DFT results

According to the RPA on formation and cohesion (on r2SCAN's orbitals), Au2O3 (space group Fdd2) has a formation energy by the RPA of -0.02 eV per atom and a cohesive energy by the RPA of 2.81 eV per atom. As measured, it has a formation enthalpy of -13 kJ/mol (by differential scanning calorimetry).